First-principles data

Formula	Space group	System	Theory	Remark	Result	measured
TiSn₃SSe₇	No. 6	Te on the Se site (site 3 of 7), 1 in every 14 substituted	rVV10	-	D(E) averaged from about 0.4 eV below to about 0.4 eV above EF 0.398 states/eV per atom	-
filled skutterudite BaRu₄Sb₁₂	-	Fe on the Ru site, 1 in every 8 substituted	PET-OMat-S (machine-learned potential)	-	substitution energy E_sub 0.6 eV	-
KNaSmNbO₅	No. 129	(100) surface, 5.6 Å thin film	HSE06 hybrid DFT	-	electron affinity χ 1.8 eV	-
ZrCuSi₂	No. 129	(100) surface, 7.4 Å thin film	r2SCAN meta-GGA	doubtful: it includes the strain energy of another functional's geometry	γ_surf 2.0 J m⁻²	-
strontium pyrovanadate	No. 12	(110) surface, 11.8 Å thin film	HSE06 hybrid DFT	-	mean distance to the closest neighbouring atom 1.822 Å; slab thickness between the outermost nuclei 10.27 Å; shortest interatomic distance 1.660 Å	-
Ta₃W₄Mo₂	No. 164	(101̄0) surface, 7.8 Å thin film	WC	doubtful: it includes the strain energy of another functional's geometry	γ_surf 3.5 J m⁻²	-
Hf₅NbN₆	No. 155	-	WC	doubtful: it includes the strain energy of another functional's geometry	formation energy -1.8 eV per atom	-
Sr₂Ca₃Zn₂	No. 2	neutral Sr-on-Ca antisite defect (3-fold site), 35-site supercell, all Δμ = 0 relative to the elemental phases	HSE06 hybrid DFT	doubtful: it includes the strain energy of another functional's geometry	E_f 0.1 eV	-
CrPd₂O₆	-	neutral missing O atom (next to 1 Cr and 2 Pd) in a sheet, supercell of 27 atoms	HSE06 hybrid DFT	-	electron affinity χ 7.0 eV	-
Cs₂CuAuCl₂Br₄	No. 139	(100) surface, 3.7 Å thin film	DFT (PBEsol)	-	valence band maximum below the vacuum level 5.1 eV	-
Ca₃VN₃	No. 63	(001) surface, 12.5 Å thin film	DFT (PBEsol)	-	electron affinity χ 2.7 eV	-
lanthanum yttrium oxide	No. 187	Sr on the La site, 1 in every 6 substituted	DFT (PBEsol)	-	substitution energy E_sub 3.1 eV	-
K₂CdSnS₄	No. 5	neutral K interstitial, 32-site supercell, all Δμ = 0 relative to the elemental phases	DFT (PBEsol)	-	E_f 0.1 eV	-
hexagonal yttrium disilicide	-	Na on the Si site, 6.25% Na doping	BEEF-vdW	doubtful	D(E) averaged from about 0.4 eV below to about 0.4 eV above EF 0.485 states/eV per atom	-
HfSi2O6	C2/c	-	HSE06 hybrid DFT	-	cell length a 9.879 Å; b-axis lattice constant 9.148 Å; lattice parameter c 5.383 Å; lattice angle β of the conventional cell 109.2 degrees	-
NiCu₄	No. 139	(101) surface, 9.9 Å thin film	HISS	-	computed band-gap energy 0.0 eV	bulk Cu0.8Ni0.2 (alloy): band gap 0 eV (metallic, no gap)
WPt₆In	No. 123	Cd on the In site, 1 in every 4 substituted	DFT (PBEsol)	-	substitution energy E_sub 0.2 eV	-
CsCdTlCl6	P312	neutral Cl vacancy, 27-atom cell, from the pure elements	HSE06 hybrid DFT	-	E_f 1.6 eV	-
BaMg₂Si₂	No. 139	(100) surface, 13.8 Å thin film	HSE06 hybrid DFT	-	D(E) averaged from about 0.2 eV below to about 0.2 eV above EF 0.126 states/eV per atom	-
Ga₆NP₅	No. 156	neutral missing P atom (site 3 of 5), 48-site supercell, all Δμ = 0 relative to the elemental phases	DFT (PBEsol)	-	E_f 2.9 eV	-
CoGa4Al	I4/mcm	Sn substituting for Al, 1 in 4	r²SCAN+SOC	-	D(E) averaged from about 0.4 eV below to about 0.4 eV above EF 0.330 states/eV per atom	-
SnGeTe₃	No. 162	-	r²SCAN+rVV10	-	D(E) averaged from about 0.4 eV below to about 0.4 eV above EF 0.325 states/eV per atom	-
Ca₃Ni₂Zn₂Sb₄	No. 164	Cu on the Zn site, 1 in every 6 substituted	r2SCAN meta-GGA	-	substitution energy E_sub 0.5 eV	-
Ba₂Sc₂O₅	No. 46	neutral interstitial Cu, supercell of 36 atoms	r²SCAN+D3(BJ)	-	total magnetization of the cell 1 Bohr magnetons; highest spin magnetic moment among all atomic sites 0.082 Bohr magnetons	-
Zr₂Ge	No. 189	(101̄0) surface, 6.4 Å thin film	DFT-LDA	-	electron work function 4.0 eV	-
Ga₃NAsSb	No. 8	-	r2SCAN meta-GGA	-	cell length a 12.76 Å; b-axis lattice constant 3.835 Å; lattice parameter c 5.391 Å	-
PdAg₅Sn₂	No. 156	Li on the Ag site (site 3 of 5), 5% Li doping	r²SCAN-L	doubtful: differences from other cells or methods may come from unequal k-meshes, smearings or other settings	D(E) averaged from about 0.4 eV below to about 0.4 eV above EF 0.339 states/eV per atom	-
Mg₂Pd₄AuBi	No. 166	(112̄0) surface, 6.8 Å thin film	HSE06 hybrid DFT	-	D(E) averaged from about 0.2 eV below to about 0.2 eV above EF 0.468 states/eV per atom	-
MnSb2O6	P-31m	Bi substituting for Sb, 8.33% Bi	r²SCANh	-	computed maximum gap around the Fermi energy 1.756 eV; computed energy gap between occupied and unoccupied states 1.756 eV; total magnetization of the cell 30 Bohr magnetons; highest spin magnetic moment among all atomic sites 4.510 Bohr magnetons	MnSb2O6 (P321): band gap 1.78 eV (nanostructure, photoacoustic spectroscopy)
MgSe₂	No. 12	(001) surface, 9.7 Å thin film	HSE06 hybrid DFT	doubtful: it includes the strain energy of another functional's geometry	γ_surf 0.5 J m⁻²	-
Ta3Nb5As3P5	Cm	neutral Nb vacancy (next to 4 As and 2 P), 32-atom cell	r2SCAN meta-GGA	-	D(E) averaged from about 0.4 eV below to about 0.4 eV above EF 0.398 states/eV per atom	-
3R-silver gallium oxide	-	Hg on the Ag site, 7.69% Hg doping	HSE06 hybrid DFT	doubtful	computed maximum gap around the Fermi energy 1.439 eV	undoped AgGaO2 (3-layer polytype, R-3m): band gap 2.5 eV (powder, diffuse reflectance)